Calculated properties

formula & symmetry & functional & remark & cell volume per atom [Å3/atom] & lab value \\
\hline
Al6NP3As2 & Pm & GFN1-xTB (tight binding) & - & 19.8 & - \\
RuO2 & C2/m & SevenNet-0 (machine-learned potential) & - & 11.5 & RuO2 (P42/mnm): volume 10.45 Å³/atom (diffraction) \\
Mg2Ga2Al3 & C2/m & PET-MAD-S 1.6 (machine-learned potential) & - & 18.3 & - \\
Sr2CrNbO6 & Fm-3m & rSCAN & not the ground state & 12.2 & - \\
Zr$_2$Ta$_3$Fe & R$\bar{3}$m & MACE-MPA-0 (machine-learned potential) & - & 18.5 & - \\
Ga4AlAsSb4 & Cm & r2SCAN & - & 27.8 & - \\
CuAg$_3$TiTe$_4$ & I222 & r2SCAN & - & 27.9 & - \\
HfTaPt$_2$Si$_2$ & Pmn2$_1$ & PET-OMAD-S (machine-learned potential) & - & 15.3 & - \\
H$_3$GaNF$_3$ & Aem2 & PBEsol+D3(BJ) & - & 8.7 & volume 9.14 Å³/atom (diffraction) \\
Sr$_5$SnS$_6$ & C2/m & HSE06 & - & 27.2 & - \\
MgMo2Ni3 & P4/mmm & r2SCAN & - & 13.1 & - \\
Cd2GaNO2 & Cmc21 & r2SCAN & - & 14.5 & - \\
ScSb$_3$Se$_4$Te$_2$ & Pm & PET-OMat-S+D3(BJ) (machine-learned potential) & - & 27.2 & - \\
IrCo$_2$AgAl$_4$ & R$\bar{3}$m & PBEsol & - & 13.0 & - \\
Lu8O8H5F3 & R3m & SevenNet-l3i5 (machine-learned potential) & - & 12.1 & - \\
Cs$_2$SeS$_2$ & Cmc2$_1$ & HSE06 & - & 36.7 & - \\
HgZnSe$_2$ & Pmn2$_1$ & PET-MAD-S 1.6 (machine-learned potential) & - & 26.0 & - \\
SrLaCuSe$_3$ & P2$_1$/m & PBEsol & - & 26.5 & - \\
La$_{10}$N$_2$O$_4$Se$_7$S & Cm & PBEsol & - & 22.8 & - \\
Pd$_2$Ni & P$\bar{1}$ & EAM (force field) & - & 13.8 & - \\
FeCr2S4 & C2/m & MACE-MPA-0 (machine-learned potential) & - & 14.8 & FeCr2S4 (Fd-3m): volume 17.85 Å³/atom (diffraction) \\
Pt$_3$Au & Pmmm & EAM (force field) & - & 16.2 & - \\
SrPd$_3$Cu$_2$ & P6/mmm & r2SCAN & - & 17.5 & - \\
Cd4SeSPo2 & I-4 & r2SCAN-L & - & 32.6 & - \\
HfNbCSn & P6$_3$mc & PBEsol & - & 16.1 & - \\
PtBiS & P2$_1$3 & r2SCAN & - & 21.4 & - \\
Sn$_5$SiGe$_8$ & Cm & MACE-MPA-0 (machine-learned potential) & - & 26.9 & - \\
Sn$_2$GeSi$_3$N$_8$ & Cc & MS1 & - & 12.7 & - \\
AgAlO2 & Pna21 & MACE-MPA-0 (machine-learned potential) & - & 13.3 & volume 12.73 Å³/atom (diffraction) \\
MnFe$_7$ & I4/mmm & r2SCAN & doubtful & 12.2 & - \\
MnRuNiGa & F$\bar{4}$3m & PBEsol & - & 12.5 & - \\
MnRuBi$_2$P$_2$ & Pm & MACE-MPA-0 (machine-learned potential) & - & 20.0 & - \\